Compound; Space group; Theory; Bulk modulus [GPa]; experimental value
monoclinic NaSrGaO3; Cc; r2SCAN meta-GGA; 73; -
monoclinic CsSc4S6; P2/m; r2SCAN meta-GGA; 43; -
orthorhombic Pt3Ga2Si4; Pmmn; r2SCAN meta-GGA; 158; -
cubic HgRh2Se4; Fd-3m; r2SCAN+rVV10; 95; -
tetragonal ScNi4P3; P4/mmm; r2SCAN meta-GGA; 180; -
monoclinic ScSb3Se6; P2_1/c; r2SCAN+rVV10; 33; -
orthorhombic CsPd4TeSe; Amm2; r2SCAN meta-GGA; 41; -
La3BiMgO4; I4mm; r2SCAN meta-GGA; 92; -
monoclinic WAl3; C2/m; r2SCAN meta-GGA; 154; -
triclinic Mo6Se7; P1; r2SCAN meta-GGA; 32; -
Hg2HfBr6; P-1; r2SCAN+rVV10; 18; -
tetragonal Li4HgCd3S6; P4_2cm; r2SCAN+rVV10; 52; -
CeNb2C3; P-3m1; DFT (PBEsol); 243; -
RbIn2Te4; P-1; r2SCAN+rVV10; 13; -
tetragonal Rb2Nb5O8; P4/mmm; r2SCAN meta-GGA; 113; -
cubic Ti3VC3N; Pm-3m; r2SCAN meta-GGA; 287; -
RhTi2Se4; C2/m; r2SCAN meta-GGA; 91; -
orthorhombic LaMoO3; Pnma; r2SCAN+U; 177; -
wurtzite CdS; P63mc; r2SCAN+rVV10; 63; bulk modulus = 62 GPa
Zr8Ga3Ge11BiTe; Amm2; r2SCAN meta-GGA; 107; -
tetragonal NaBiS2; P4_12_12; r2SCAN+rVV10; 34; -
trigonal SrBi4Te4; P-3m1; r2SCAN+rVV10; 35; -
CaSn2O3; Pnma; r2SCAN+rVV10; 32; -
Sr7In; Pnma; r2SCAN meta-GGA; 13; -